Computed values

Mn9InGa2 (P-62m), +2% biaxial strain in the (0001) plane by SCAN -> calculated band gap 0.00 eV
lithium manganese arsenate (LiMnAsO4) (#62), +1% axial strain along [001] at fixed cross-section by PET-OMat-S (machine-learned potential) (remark: not the ground state) -> energy relative to the unstrained cell 0.563 meV/atom, uniaxial stress, positive in tension 1.490 GPa
HfSSe (#156), +1% (0001) biaxial strain by vdW-DF -> lowest optical phonon at the zone centre (negative if imaginary) 91.22 cm⁻¹
Ca2WTeO8 (#82) by LAK -> formation energy -2.50 eV per atom
trigonal selenium by PBE+D3(BJ) (remark: doubtful: it relaxed to a cell whose proportions differ from the given one's by over 8%) -> lowest optical phonon at the zone centre (negative if imaginary) 125.6 cm⁻¹
Zr3Ge3N8 (#146), +2% (0001) biaxial strain by PBEsol -> energy relative to the unstrained cell 6.130 meV/atom, mean in-plane stress, positive in tension 3.495 GPa
Sn4GeSi7 (#6) by PBEsol -> shortest distance from Ge to its first shell of neighbours 2.416 Å, longest distance from Ge to its first shell of neighbours 2.654 Å
In2GaAlN4 (#8), +2.25% axial strain along [100] at fixed cross-section by PBE -> calculated band gap 0.59 eV
LaLuAl2O6 (#121), uniaxial [001] strain of +1.2% by PBE -> calculated smallest direct gap 3.800 eV
cubic BaZrO3 (Pm-3m) by rSCAN -> calculated smallest direct gap 3.954 eV; vs observed: smallest direct gap = 5.3 eV (cubic perovskite, Γ-Γ)
witherite (barium carbonate) by PBE (remark: doubtful) -> hole mass (harmonic mean over directions) 3.528 m_e
TiPt2PdSi4 (#6) by AM05 (remark: doubtful: it includes the strain energy of another functional's geometry) -> formation energy -0.64 eV per atom
Ba2YNbO6 (Fm-3m) by HSE06@PBE -> calculated band gap 4.91 eV; vs observed: band gap = 3.8 eV (powder, diffuse reflectance)
WMoS2Se2 (#187), -3% (0001) biaxial strain by PBE+D3(BJ) -> strain normal to the (0001) plane 1.114 %
CrW3C2N2 (#42) by SevenNet-0 (machine-learned potential) (remark: without LO-TO splitting) -> highest zone-center phonon 588 cm⁻¹
CuInC2O6 (#148) by HSE06 -> calculated band gap 2.09 eV
bcc iron by MS2 -> density of states within about 0.2 eV of the Fermi level 0.806 states/eV per atom, mean Fermi velocity 4.830 10⁵ m/s, spin polarisation near the Fermi level 43.83 %, largest spin moment on one atom 2.099 μB; vs observed: ordered moment = 2.2 μB (for Fe, by neutron scattering)
Chevrel-phase NaMo6Se8, +2% (10-10) biaxial strain by vdW-DF-cx -> calculated band gap 0.00 eV
TaNbCN (P4/mmm), +2.4% biaxial strain in the (001) plane by PBE -> density of states within about 0.2 eV of the Fermi level 0.425 states/eV per atom, mean Fermi velocity 8.392 10⁵ m/s, energy relative to the unstrained cell 28.22 meV/atom, mean in-plane stress, positive in tension 16.47 GPa
Ti2CN (#65), shear strain of +3% between the [100] and [010] directions by PBE -> density of states within about 0.4 eV of the Fermi level 0.314 states/eV per atom, energy relative to the unstrained cell 5.870 meV/atom, shear stress 6.295 GPa
PbSnO2S (#123) by PBEsol -> bulk modulus 101 GPa
Cd3SeTe2 (#44), (010) biaxial strain, ε∥ = +1.5%, ε⊥ = 0 by r2SCAN -> electron effective mass 0.08 electron masses
tin monoxide (SnO), sheet, biaxial strain ε∥ = +2% by SevenNet-l3i5 (machine-learned potential) -> lowest optical phonon at the zone centre (negative if imaginary) 87.05 cm⁻¹
tetragonal CaO2 (I4/mmm) by HSE06 -> calculated smallest direct gap 5.082 eV